formula & space group & method & atomic volume [Å3/atom] & experiment \\
\hline
YIrBi & P-62m & PBEsol & 21.9 & - \\
RuGa2 & Fddd & r2SCAN & 14.0 & - \\
BaPb$_2$ & No. 62 & r2SCAN & 38.7 & - \\
NiCu$_4$ & No. 139 & EAM (force field) & 11.7 & - \\
Zr$_2$Ni$_2$GaSb & No. 122 & MACE-MPA-0 (machine-learned potential) & 18.3 & - \\
Sc$_4$S & No. 166 & r²SCAN+rVV10 & 22.6 & - \\
Y$_4$Ir$_2$Pd & No. 166 & PET-MAD-S 1.6 (machine-learned potential) & 22.8 & - \\
ZnP$_2$ & No. 33 & PET-MAD-S 1.6 (machine-learned potential) & 19.7 & ZnP2 (P41212): volume = 19.99 Å³/atom (diffraction) \\
PbFCl-type LaSF & - & SevenNet-0 (machine-learned potential) & 19.2 & volume = 18.96 Å³/atom (diffraction) \\
CaFe$_3$O$_4$ & No. 221 & PET-OMat-S (machine-learned potential) & 11.5 & - \\
MgZn$_3$Hf$_4$N$_8$ & No. 5 & HSE06 & 13.6 & - \\
Sn2Ge3SeTe4 & R3m & PBEsol & 27.2 & - \\